RbNa2B6O10Br (Pnma): theory against experiment

Volume. Calculations give 12.88 Å³/atom with r2SCAN meta-GGA. Experiment gives 12.87 Å³/atom (296 K, diffraction).